* GeCrTe3 (space group R-3), sheet, 1 layer: rev-vdW-DF2 largest local spin magnetic moment μ_spin 3.012 Bohr magnetons
* cubic ScAl3N4 (scandium aluminum nitride) (space group Pm-3m): r2SCAN mean atomic volume 9.2 Å³/atom
* chromium(III) oxychloride, nickel replacing chromium (NiCr) in a sheet, 1 in every 8 substituted: PBEsol (remark: doubtful) a-axis length 3.163 angstrom, unit cell dimension b 3.799 angstrom, separation of the outermost nuclei along the surface normal 5.048 angstrom, mean distance between the dopant and its 4 nearest neighbours 2.092 angstrom, change in the in-plane area per atom -0.809 %
* monoclinic CoPAs2Cl2 (space group C2), freestanding sheet, 2-layer-thick film: LDA computed E_gap 0.00 eV
* triclinic Sn2Si4CGe5 (space group P1), neutral native germanium interstitial (Ge_i), 24-atom supercell, elemental reference states: r2SCAN ΔE_f 3.18 eV
* rammelsbergite (nickel diarsenide) (space group Pnnm): PBEsol ΔH_f -0.30 eV per atom
* (11-20) rhombohedral Ti-Nb-Ru-Al compound TiNbRu4Al2 surface (space group R-3m), d_slab = 4.3 Å: PBEsol WF 4.67 eV
* orthorhombic Co-Ni-Al compound CoNiAl2 (space group Pmma), neutral aluminum-on-nickel antisite defect (AlNi), periodic cell with 32 atoms: PBEsol density of electronic states g(E) within roughly 0.4 eV on either side of the Fermi level 0.483 states/eV per atom
* rhombohedral bismuth telluride (space group R-3m): PBE+D3(BJ) mean atomic volume 33.6 Å³/atom [measured: volume = 33.87 Å³/atom (diffraction)]
* (11-20) WZ aluminum arsenide surface, d_slab = 10.0 Å: HSE06@PBE valence band maximum below the vacuum level 5.85 eV [measured: AlAs (F-43m): ionisation energy = 6 eV]
* monoclinic SnPtS2Se2 (space group Pm), neutral platinum-on-selenium antisite defect (PtSe) (next to 2 Pt and 1 Sn), periodic cell with 24 atoms: HSE06@PBE computed widest DOS gap near the Fermi level E_F 1.237 eV, computed gap between the highest occupied and lowest unoccupied levels 1.237 eV
* trigonal InGa3Se4 (indium gallium selenide) (space group P3m1), tellurium replacing selenium (TeSe) (site 4 of 4), 1 in every 16 substituted: rev-vdW-DF2 substitution energy 0.51 eV
* orthorhombic Sc3RuC4 (scandium ruthenium carbide) (space group Immm): PET-OMat-S (machine-learned potential) mean atomic volume 11.6 Å³/atom [measured: volume = 11.51 Å³/atom (293 K, diffraction)]
* (100) orthorhombic Ru-Co-Cu-Al compound Ru2CoCuAl2 surface (space group Cmmm), d_slab = 4.1 Å: PBE nearest-neighbor distance averaged over all atoms 2.501 angstrom, slab thickness between the outermost nuclei 3.013 angstrom, minimum interatomic distance 2.466 angstrom
* B20 ruthenium monosilicide, neutral ruthenium vacancy (VRu), 32-atom host supercell, Ru-rich regime: PET-OMAD-S+D3(BJ) (machine-learned potential) ΔE_f 1.65 eV
* trigonal ScInN2 (scandium indium nitride) (space group P-3m1), neutral nitrogen vacancy (VN) (next to 6 Sc), 36-atom supercell, elemental reference states: revPBE (remark: doubtful: it includes the strain energy of another functional's geometry) ΔE_f 3.89 eV
* (11-20) hexagonal close-packed lutetium surface, d_slab = 8.8 Å: PBE density of electronic states g(E) within roughly 0.2 eV on either side of the Fermi level 1.870 states/eV per atom
* Si3C2Ge (space group Imm2), (100) surface, 7.8 Å film: PBEsol surface energy 1.64 J m-2
* (001) monoclinic Ru-Rh compound Ru2Rh surface (space group C2/c), d_slab = 10.6 Å: r2SCAN WF 5.14 eV
* ZrHfO4 (space group P-4m2): PBE computed widest DOS gap near the Fermi level E_F 4.284 eV, computed gap between the highest occupied and lowest unoccupied levels 4.284 eV
* orthorhombic CuZnS2 (copper zinc sulfide) (space group Pmc21), (010)-oriented surface, d_slab = 6.5 Å: MACE-MPA-0 (machine-learned potential) surface energy 0.37 J m-2
* cubic Cu4OS (space group P-43m): SevenNet-0 (machine-learned potential) (remark: without LO-TO splitting) top zone-centre optical mode 547 cm-1
* tetragonal protactinium tetrabromide (space group I41/amd), neutral native protactinium interstitial (Pa_i), periodic cell with 30 atoms: PBEsol maximum host-atom displacement 0.618 angstrom
* orthorhombic TlGaTeSe (space group Ima2): PBEsol average distance from Se to its 2 nearest neighbors 2.446 angstrom
* Bi3SbTe6, magnesium replacing bismuth (MgBi) (site 2 of 3) in a sheet, 1 in every 6 substituted: PBEsol (remark: doubtful) WF 5.15 eV
* InSi2TaO8 (space group I-4m2), Ti substituting for In, 1 in 4: PBE total magnetization of the cell 1 Bohr magnetons, largest local spin magnetic moment μ_spin 0.669 Bohr magnetons
* (100) tetragonal SnSi2CGe2 surface (space group I-4m2), d_slab = 3.7 Å: PBE (remark: doubtful) density of electronic states g(E) within roughly 0.2 eV on either side of the Fermi level 0.098 states/eV per atom
* tetragonal GeSi5N8 (space group I-4), carbon replacing nitrogen (CN) (next to 1 Ge and 2 Si), 1 in every 16 substituted: PBE0@PBE (remark: doubtful) computed widest DOS gap near the Fermi level E_F 2.985 eV
* MoN (space group P63/mmc), W substituting for Mo (site 2 of 2), 6.25% W: r2SCAN density of electronic states g(E) within roughly 0.4 eV on either side of the Fermi level 0.403 states/eV per atom
* monoclinic SiGeN2O (space group Cc): SCAN (remark: doubtful) directionally averaged hole effective mass (harmonic mean) 5.013 mₑ
* HfSSe, neutral sulfur vacancy (VS) in a sheet, supercell of 36 atoms at an in-plane biaxial strain of +2.4%: PBE (remark: doubtful: the moment doesn't fit the electron count, so bands are partly filled on this k-mesh) total magnetization of the cell 0.772 Bohr magnetons, largest local spin magnetic moment μ_spin 0.060 Bohr magnetons
* GaSe (space group P-6m2), sheet, 1 layer: PBE+D3(BJ) cleaving energy 0.30 J m-2